DFT results

bare C54-TiSi2(001), F atom (bonded to W; F-W 1.95 Å; one of 2 alike) of intact adsorbed WF6, coverage 0.64 per nm² by PBEsol ΔSCF on r²SCAN+rVV10 geometries (remark: not checked against measurements; the thin slab distorts; the surface is metastable, as it has a lower form; at best metastable, as a reacted form is lower) -> core-level F 1s binding-energy shift (relative to F bonded to W in gaseous WF6, after adding the adsorbate-free surface's work function) -5.91 eV
Se-substitutional Sb in freestanding ML 1T-PtSe2 by rev-vdW-DF2 (remark: such values missed their lab check) -> transition level above valence band (+1/0) -0.06 eV, transition level below conduction band (+1/0) 1.37 eV, transition level relative to the vacuum level (+1/0) -5.93 eV, transition level above valence band (0/-1) 0.71 eV, transition level below conduction band (0/-1) 0.59 eV, transition level relative to the vacuum level (0/-1) -5.15 eV
gaseous CH2I, name: iodomethyl radical by B2GP-PLYP-D3(BJ)//ωB97X-D3(BJ) -> adiabatic ionization energy 8.30 eV
amorphous SiO2 with 4.1×10¹⁴ OH/cm², reaction Ru(PhEt)(Et-chd) → Ru(PhEt)* + Et-chd (with further changes of bonds; Ru(PhEt)(Et-chd) = (1-ethyl-1,4-cyclohexadiene)(ethylbenzene)ruthenium), A = 1.45 nm² per cell by r²SCAN+rVV10 (remark: this method missed its lab check on barriers; a higher saddle may lie on the way; a lower path may exist; one patch of a glass that a learned potential made; other bonds change too; the products lie above the transition state; the slab has a lower form) -> transition-state energy (relative to the separated reactants) 0.31 eV
IrO2 (space group P42/mnm), Al migration by the vacancy mechanism, on Ir's site, paired with a vacancy of Ir by optB86b-vdW on r²SCAN geometries (remark: the same calculation in r2SCAN missed its lab check) -> activation energy of diffusion at a fixed vacancy concentration 4.52 eV
gas-phase reaction AlMeCl2 → AlCl2 + Me by a collision-limit estimate on ωB97M-V//PBE0-D3(BJ) (remark: not checked against measurements) -> log10 of an upper bound on the high-pressure rate constant in s⁻¹ (200 °C) -21.6, log10 of an upper bound on the high-pressure rate constant in s⁻¹ (300 °C) -14.7, log10 of an upper bound on the high-pressure rate constant in s⁻¹ (400 °C) -9.9
the reaction RhCl(CO)2* → RhCl(CO)* + CO* on Si-terminated MnP-type RhSi(011) (axes b < a < c) by r²SCAN+rVV10//rev-vdW-DF2 (remark: this method puts whole depositions too far uphill) -> reaction energy (each species adsorbed separately) 0.22 eV
tungsten monocarbide (WC) (space group P-6m2, No. 187), in the WC structure by r2SCAN meta-GGA -> lattice constant a 2.912 Å, lattice constant c 2.836 Å [lab value: a = 2.902, c = 2.831 Å (diffraction)]
4H-SiC (space group P63mc), Be on C's site, on the quasi-cubic site of C, net spin 2 μB at charge 0 and 1 μB at charge -1 by r2SCAN meta-GGA (remark: the same atoms are lower as another defect; the spin is unsure; this method missed its lab check) -> transition level above valence band (0/-1) 1.31 eV, transition level below conduction band (0/-1) 1.29 eV [lab value: SiC (6H, P63mc): defect level above the valence band = 0.6 eV (for Be, acceptor); SiC (phase not stated): defect level above the valence band = 0.6 eV (for Be, acceptor, simplified-model analysis, Hall measurements)]
cation-anion co-doped HfO2 (Y on 6.25% of metal sites, F on 3.12% of anion sites) in the antipolar orthorhombic Pbca phase, no applied stress, one SQS realization with cell contents Hf30Y2O62F2 by DFT (PBEsol) (remark: not checked against measurements) -> shortest edge of the pseudocubic cell 5.010 Å, middle edge of the pseudocubic cell 5.071 Å, longest edge of the pseudocubic cell 5.234 Å
reaction SiCl2N(C(CH3)(NCH3))(CH3)* → SiClN(C(CH3)(NCH3))(CH3)* + Cl* on Sc/Si-terminated ScSi(010) (axes c < a < b) by rev-vdW-DF2 (remark: this method missed its lab check) -> activation barrier from the adsorbed reactant 0.15 eV
tetragonal (P42/nmc) HfO2:Al with Al at a cation-site fraction of 6.25% and compensating V_O at an O-site fraction of 1.56%, film constrained in plane to the (111) net of the polar phase, biaxially strained by -1%, own lowest-energy orientation, alloy modeled by one Hf30Al2O63 SQS by DFT (PBEsol) (remark: not checked against measurements; the tetragonal cell is distorted, and is tetragonal only on average) -> mean optical permittivity 5.01
Mo_Nb substitutional defect in amorphous Ni60Nb40, unweighted average over sites by r2SCAN meta-GGA (remark: a learned potential made the glass) -> Bader charge of Mo 0.12 e, Bader volume of Mo 16.6 Å³, magnetic moment of Mo 0.0 μB, distance from Mo to its nearest atom 2.62 Å
O vacancy in the near-interface region of amorphous HfO2 on a single MoS2 layer, z = 5.2 Å into a-HfO2 (z = 0 at interface 1), bonding neighbors: 4 Hf by HSE06+D3(BJ) (remark: one site in one model; shallow levels aren't counted; a nearby site is lower; a lower state of another sort isn't counted; a lower structure may be missing) -> stable charge across the gap of monolayer MoS2 2 e
P42/nmc tetragonal Hf0.5Zr0.5O2 containing 6.25% lanthanum and 6.25% tantalum on the metal sites, no applied stress, one SQS realization with cell contents Hf14Zr14La2Ta2O64 by HSE06 hybrid DFT (remark: not checked against measurements) -> shortest edge of the pseudocubic cell 5.101 Å, middle edge of the pseudocubic cell 5.119 Å, longest edge of the pseudocubic cell 5.217 Å
C in place of one Zr atom 4.6 Å below the Si-terminated ZrSi2(021) surface, axes c < a < b, C relaxes off the site by rev-vdW-DF2 (remark: this method missed its lab check on pure metals) -> substitution energy (C taken from gaseous CH4 minus 2 H2, Zr returned to solid Zr) 6.39 eV
IrAl (space group Pm-3m, No. 221), iridium-site chlorine by RPBE + defect scattering theory (remark: not checked against measurements; spin-orbit coupling would change it) -> residual resistivity in the dilute limit 55.3 μΩ cm per at.%
outward diffusion of B at the Al-terminated Al3Ta(110) surface, 1.4 B atoms/nm², from its most stable site up to 2.15 Å deep to that on the surface by BEEF-vdW on rescaled rev-vdW-DF2 geometries (remark: not checked against measurements; a lower route may have been missed; the saddle leads to a state with a displaced host atom) -> overall barrier (without zero-point energy) 1.24 eV
fluorinated bixbyite In2O3(111), with 3.4 bridging F per nm², after adsorbing 2.3 HF per nm², 1.78 nm² cell by r²SCAN+rVV10 (remark: a rebuilt layer, which a real surface needn't reach) -> shift of the vacuum level from the unmodified surface (against the potential deep in the slab) 0.21 eV
SiH(NMe2)3 adsorbed on chlorinated monoclinic HfO2(-111), with 2.3 terminal Cl and 6.9 bridging Cl per nm², adsorbed without dissociation, 0.76/nm² by r²SCAN+rVV10 -> net Bader charge on the adsorbate 0.03 e, vacuum level shift on adsorption -0.34 eV
(110) face of bare tungsten, ordered monolayer of the thiol C11H24S (R-SH → RS* + ½ H2, R = undecyl) by optB88-vdW on rev-vdW-DF2 geometries (remark: this kind of calculation missed its lab check) -> packing density with the lowest energy per molecule (out of 3.54, 4.04 and 4.72) 3.54 molecules/nm²
gaseous Ru(CO)5, 10 Pa in a N2 background of 100 Pa by unimolecular rate theory on CCSD(T)//PBE0-D3(BJ) (remark: the same calculation in ωB97M-V missed its lab check on main-group rates) -> log10 of an upper bound on the total one-step unimolecular decomposition rate in s⁻¹ (100 °C) 0.9, log10 of an upper bound on the total one-step unimolecular decomposition rate in s⁻¹ (200 °C) 3.7, log10 of an upper bound on the total one-step unimolecular decomposition rate in s⁻¹ (300 °C) 5.1, log10 of an upper bound on the total one-step unimolecular decomposition rate in s⁻¹ (400 °C) 5.8, temperature at which an upper bound on the total one-step unimolecular decomposition rate reaches 0.01 s⁻¹ 45 °C
Si–O bond cleavage in Si(OH)3-OHf(OH)3 (hafnium silicate cluster model) by HF with H3O⁺ in aqueous solution, 3 additional explicit water molecules, 1 M preassociated etchant, associative pathway by r²SCAN-D4/SMD//B3LYP-D4 (remark: this method missed its lab check; the metal has fewer neighbors than in many solids, so may react far more easily than its film; the metal may hold too few waters; forms with a further bridge, which can be much lower, were left out) -> Gibbs energy barrier at 25 °C (largest rise from the reactants or any minimum reached first) 56.0 kJ/mol, log10 of the Eyring rate per bond in s⁻¹ (25 °C, 1 mol/L of preassociated etchant) 3.0
gas-phase dissociative electron attachment e⁻ + SnMe2(OMe)2 → SnMe2(OMe) + OCH3⁻ by r²SCAN-D4//ωB97X-D3(BJ) (remark: not checked against measurements) -> thermochemical threshold energy at 0 K 1.79 eV